| Formula | Symmetry | Case | Functional | Bulk elastic modulus [GPa] | measured |
|---|---|---|---|---|---|
| Si5C4Sn | R3m, #160 | - | GFN1-xTB (tight binding) | 173 | - |
| tin(IV) oxide (SnO2) | R32, #155 | - | rigid-ion Morse (force field) | 30 | SnO2 (P42/mnm): bulk modulus 205 GPa |
| TiHfN2 | P4/mmm, #123 | at the lattice parameters of HfZrN2 | PET-MAD-S 1.6 (machine-learned potential) | 165 | - |
| NiMn2Se4 | Fd-3m | - | SevenNet-l3i5 (machine-learned potential) | 18 | - |
| Bi2Pd2Ba | P4/mmm, #123 | - | PBEsol | 59 | - |
| Ba2RuTaO6 | Fm-3m | - | PBEsol | 188 | - |
| lithium iodide (LiI) | P6_3mc, #186 | - | PBE | 15 | LiI (NaCl structure, Fm-3m): bulk modulus 19.16 GPa (298 K, from single-crystal elastic constants) |
| Al3In3PSb5 | P3m1, #156 | - | PET-MAD-S 1.6 (machine-learned potential) | 50 | - |
| wurtzite zinc(II) sulfide | P6_3mc, #186 | - | PBE | 63 | bulk modulus 76.4 GPa (single crystal) |
| Ga2PAs | P3m1, #156 | at the lattice parameters of In2PAs | PET-OMat-S+D3(BJ) (machine-learned potential) | 19 | - |
| PbGe2 | P-3m1 | - | LDA | 53 | - |
| FeCoPdNi | Pmmm | - | SevenNet-0 (machine-learned potential) | 140 | - |
| Cd2Be2SeTe3 | R3m, #160 | - | PET-MAD-S 1.6 (machine-learned potential) | 47 | - |
| B1 vanadium(IV) carbide | - | - | PBEsol | 330 | - |
| Zn3Nb | Pm-3m, #221 | at the lattice parameters of VZn3 | PBE | 189 | - |
| PtHf3S3Se5 | P3m1, #156 | - | MACE-MPA-0+D3(BJ) (machine-learned potential) | 44 | - |
| tungsten monophosphide (WP) | P-6m2, #187 | - | PET-OMat-S (machine-learned potential) | 231 | - |
| CuSbS2O8 | Pm, #6 | - | MACE-MPA-0 (machine-learned potential) | 33 | - |
| RuMnV2 | P4/mmm, #123 | - | SevenNet-l3i5 (machine-learned potential) | 304 | - |
| Al2IrNb | I-4m2, #119 | - | PET-OMat-S (machine-learned potential) | 171 | - |
| La3InB | Pm-3m | on the lattice of La3InC | PBEsol | 59 | - |
| AlGaSc2Se6 | R3, #146 | - | MACE-MPA-0 (machine-learned potential) | 47 | - |
| MoSb | P-6m2, #187 | - | PBE | 141 | - |
| BaFCl | P4/nmm | - | SevenNet-l3i5 (machine-learned potential) | 38 | bulk modulus 44 GPa (single crystal, 298 K, ultrasonic pulse echo and Brillouin scattering) |